Simulation summary

SrHgPBr [Pmm2], uniaxial strain ∥ [010]: -2% / PBE+D3(BJ) (remark: without LO-TO splitting) / highest Γ-point phonon frequency 325 cm^-1
CdZn3S3Se [Pm], +1.5% biaxial strain in the (001) plane, other dimensions held / PBEsol (remark: without LO-TO splitting) / highest Γ-point phonon frequency 316 cm^-1
PbHgSe2 [R-3m] / PET-MAD-S 1.6 (machine-learned potential) (remark: without LO-TO splitting) / highest Γ-point phonon frequency 145 cm^-1
PtTe2 [P-3m1], +1% biaxial strain in the (10-10) plane / PBE+D3(BJ) (remark: without LO-TO splitting) / highest Γ-point phonon frequency 169 cm^-1
RbPbI2Br [P4/mmm], under 4 GPa / PET-OMAD-S (machine-learned potential) (remark: without LO-TO splitting) / highest Γ-point phonon frequency 173 cm^-1
BaSrSb4O12 [P2/m] / MACE-MPA-0 (machine-learned potential) (remark: without LO-TO splitting) / highest Γ-point phonon frequency 664 cm^-1
NaLiNbSe2 [P3m1] / PBE+D3(BJ) (remark: without LO-TO splitting) / highest Γ-point phonon frequency 280 cm^-1
MoSSe [P-6m2], under 2 GPa / LDA (remark: without LO-TO splitting) / highest Γ-point phonon frequency 468 cm^-1; vs measured: MoSSe (P3m1): highest zone-centre phonon 442 cm⁻¹ (film, 1 layer, 10 K, Raman)
Zr3NiSi4 [Pm] / SevenNet-0 (machine-learned potential) (remark: without LO-TO splitting) / highest Γ-point phonon frequency 427 cm^-1
GeSi5 [P3m1] / Tersoff (force field) (remark: without LO-TO splitting) / highest Γ-point phonon frequency 525 cm^-1
fluorite-type lutetium dihydride [Fm-3m] / PET-OMAD-S (machine-learned potential) (remark: without LO-TO splitting) / highest Γ-point phonon frequency 1189 cm^-1; vs measured: highest zone-centre phonon 1200 cm⁻¹ (powder, Raman spectroscopy)
germanium selenide, 2D form, both in-plane lattice constants changed by -1.5% / PBE (remark: without LO-TO splitting) / highest Γ-point phonon frequency 228 cm^-1
TiNiSi2 [P4/mmm] / PBEsol (remark: without LO-TO splitting) / highest Γ-point phonon frequency 411 cm^-1
molybdenum diselenide, 2D form / Stillinger-Weber (force field) (remark: without LO-TO splitting) / highest Γ-point phonon frequency 403 cm^-1
ordered GaP0.5As0.5 [P3m1] / PBE (remark: without LO-TO splitting) / highest Γ-point phonon frequency 336 cm^-1
K2HF [P4/mmm], +1% (110) biaxial strain / PBEsol (remark: without LO-TO splitting) / highest Γ-point phonon frequency 628 cm^-1
In2AlP3 [P3m1] / r²SCAN (remark: without LO-TO splitting) / highest Γ-point phonon frequency 434 cm^-1
PbSrHfTiO6 [F-43m] / PBE (remark: without LO-TO splitting) / highest Γ-point phonon frequency 812 cm^-1
Na2HCl [R-3m], -1.6% (0001) biaxial strain / PBEsol (remark: without LO-TO splitting) / highest Γ-point phonon frequency 673 cm^-1
Li6O2ClBr [P4/mmm], -2% biaxial strain in the (001) plane / MACE-MPA-0 (machine-learned potential) (remark: without LO-TO splitting) / highest Γ-point phonon frequency 557 cm^-1
WMoS2Se2 [P-6m2] / PBE+D3(BJ) (remark: without LO-TO splitting) / highest Γ-point phonon frequency 424 cm^-1
Ta2InSnS4 [P-6m2] / PET-MAD-S 1.6 (machine-learned potential) (remark: without LO-TO splitting) / highest Γ-point phonon frequency 384 cm^-1
SrAu2As2 [P4/nmm] / SevenNet-l3i5 (machine-learned potential) (remark: without LO-TO splitting) / highest Γ-point phonon frequency 184 cm^-1
cesium calcium hydride [Pm-3m], +1% (111) biaxial strain / LDA (remark: without LO-TO splitting) / highest Γ-point phonon frequency 1086 cm^-1
macedonite (lead titanate), -1.6% (001) biaxial strain / PET-MAD-S 1.6 (machine-learned potential) (remark: without LO-TO splitting) / highest Γ-point phonon frequency 733 cm^-1; vs measured: unstrained PbTiO3 (tetragonal perovskite, P4mm): highest zone-centre phonon 626.8 cm⁻¹ (ceramic, 300 K, unpolarised Raman)
InGaSSe [R3m] / PBE+D3(BJ) (remark: without LO-TO splitting) / highest Γ-point phonon frequency 293 cm^-1
FeCoNi [I4mm] / PET-OMat-S (machine-learned potential) (remark: without LO-TO splitting) / highest Γ-point phonon frequency 259 cm^-1
Cd2SSe [P-4m2], +2% uniaxial strain along [100] / PET-OMat-S (machine-learned potential) (remark: without LO-TO splitting) / highest Γ-point phonon frequency 231 cm^-1
NbP [I41md] / PET-OMAD-S (machine-learned potential) (remark: without LO-TO splitting) / highest Γ-point phonon frequency 375 cm^-1; vs measured: highest zone-centre phonon 389.2 cm⁻¹ (non-centrosymmetric body-centred tetragonal (NbAs type), single crystal, 300 K, polarized micro-Raman)
ferroelectric LiNbO3 [R3c], +1.6% uniaxial strain along [11-20] / SevenNet-0 (machine-learned potential) (remark: without LO-TO splitting) / highest Γ-point phonon frequency 837 cm^-1; vs measured: unstrained LiNbO3 (R-3): highest zone-centre phonon 738 cm⁻¹ (powder, Raman scattering)
Ni4N [R-3m] / SevenNet-0 (machine-learned potential) (remark: without LO-TO splitting) / highest Γ-point phonon frequency 452 cm^-1
ordered CdTe0.25Se0.75 [P-43m] / PET-OMAD-S (machine-learned potential) (remark: without LO-TO splitting) / highest Γ-point phonon frequency 177 cm^-1